DFT results

GeInS3 (No. 162)
functional: r2SCAN+D3(BJ)
bulk modulus: 35 GPa

C6HfMo2W4Zr (No. 6)
functional: PET-OMat-S (machine-learned potential)
bulk modulus: 287 GPa

BCa2FO3 (No. 167)
functional: r2SCAN
elastic constant C33: 78.63 GPa
elastic constant C44: 1.91 GPa
Hill-averaged Poisson ratio: 0.435

Cu2KNaRb2Sb2 (No. 6), fixed Rb2KNaCu2As2 cell
functional: r2SCAN
calculated band gap: 1.2 eV

Mg4SSe3 (No. 25)
functional: BLYP+D3(BJ)
Θ_D (elastic): 272.2 K

CrMnPt4Al2 (P4/mmm)
functional: r2SCAN
remark: not the ground state
bulk modulus: 194 GPa

Ba2MgO6Se (No. 225)
functional: MACE-MPA-0 (machine-learned potential)
average volume per atom: 13 Å³/atom

CdMgSe2 (No. 38), +1% isotropic strain within the (100) plane
functional: r2SCAN
average volume per atom: 29 Å³/atom

Co4PtRh3 (No. 160)
functional: PBEsol
net magnetization: 1.0 μB/atom

Cd3S3TeZn (No. 156), at 4 gigapascals
functional: TPSSh
calculated direct band gap: 0.574 eV

F6GaLiRb2 (No. 225)
functional: r2SCAN
average volume per atom: 14 Å³/atom
experimental value: F6GaLiRb2 (R-3m): volume 14.17 Å³/atom (diffraction)

Be3Mg3Se5Te (No. 156)
functional: PBEsol
bulk modulus: 56 GPa

Hg4SSe3 (No. 12)
functional: MACE-MPA-0 (machine-learned potential)
bulk modulus: 53 GPa

B5CSi4Ti10 (No. 6)
functional: PET-MAD-S 1.6 (machine-learned potential)
average volume per atom: 13 Å³/atom

OSb2Sr4 (No. 107)
functional: SevenNet-l3i5 (machine-learned potential)
lowest zone-centre optic mode frequency (negative when imaginary): 56.93 cm-1

Co2FeIn2Ir2Mn (No. 115), ordered, space group P-4m2, 100% unlike pairs
functional: SevenNet-0 (machine-learned potential)
average volume per atom: 15 Å³/atom